Calculated properties

crystal & space group & case & theory & remark & result & experimental value \\
\hline
SrAl₂TiO₆ & R32 & - & DFT (PBEsol) & doubtful: it includes the strain energy of another functional's geometry & ΔHf -2.89 eV/atom & - \\
MoP & P6₃/mmc & -1.5% uniaxial strain parallel to [11̄00] & DFT (PBEsol) & doubtful & density of states at the Fermi level 0.437 states/eV per atom & - \\
WSiC₂ & P3m1 & P3m1-type order, 12% pairs of dissimilar atoms & PET-OMat-S (machine-learned potential) & - & energy relative to the ordered P63mc structure -110.2 meV atom⁻¹ & - \\
MgSnAs2 & P3m1 & - & revPBE & without LO-TO splitting & highest-frequency Γ mode without LO–TO splitting 313 cm-1 & - \\
rock-salt PbTe & Fm-3m & - & RPBE & - & cell volume per atom 36.8 Å³ per atom & volume 33.36 Å³/atom (120 K, diffraction) \\
GaSe & I4/mcm & -2.4% uniaxial strain parallel to [110] & DFT-LDA & - & cell volume per atom 21.0 Å³ per atom & unstrained GaSe (P63/mmc): volume 24.24 Å³/atom (diffraction) \\
CdMgTe2 & P3m1 & -1.6% biaxial strain in the (0001) plane & DFT (PBEsol) & - & directionally averaged hole effective mass (harmonic mean) 0.281 m0; E_strained − E_unstrained 3.829 meV atom⁻¹; average of the two in-plane principal stresses (tension taken as positive) -1.096 GPa & - \\
TaNb2P3 & Cm & -4.5% uniaxial strain along [010], other dimensions held & DFT (PBEsol) & - & ⟨dNN⟩ 2.475 Å; d_min(Nb–first shell) 2.471 Å; longest Nb–X distance (X = first-shell neighbor) 2.495 Å & - \\
MgCd₂SeTe₂ & P3m1 & - & GLLB-SC & - & calculated minimum vertical band gap 1.963 eV & - \\
ZrO₂ & P4₂/nmc & (001)-plane biaxial strain: +3.6% & optB88-vdW & - & cell volume per atom 12.2 Å³ per atom & unstrained ZrO2 (P42/nmc): volume 11.16 Å³/atom (diffraction) \\
wurtzite SiGe & P63mc & - & HSE06@PBE & - & calculated Eg 0.96 eV & Si0.5Ge0.5 (alloy, amorphous): optical gap 1.43 eV (film, hydrogenated a-Si,Ge:H, about 50 at.% Ge, magnetron sputtered, Tauc plot) \\
Al4AsN3 & P-43m & - & DFT (PBE) & - & ΔHf -0.79 eV/atom & - \\
sinoite (Si₂N₂O) & - & (100)-plane biaxial strain: +1% & DFT (PBEsol) & - & cell volume per atom 12.2 Å³ per atom & unstrained Si2N2O (Cmc21): volume 11.76 Å³/atom (diffraction) \\
Rb2NaYF6 & Fm-3m & on the lattice of Cs2NaYF6 & revPBE & doubtful & directionally averaged hole effective mass (harmonic mean) 5.741 m0 & - \\
IrPtSi₂ & Pmm2 & - & PET-OMat-S (machine-learned potential) & - & frequency of the lowest Γ-point optical mode (negative values denote imaginary frequencies) 95.23 cm-1 & - \\
Ag₂PbGeS₄ & Ama2 & - & DFT (PBE) & doubtful: it includes the strain energy of another functional's geometry & energy relative to the ordered I4̄ structure 70.38 meV atom⁻¹ & - \\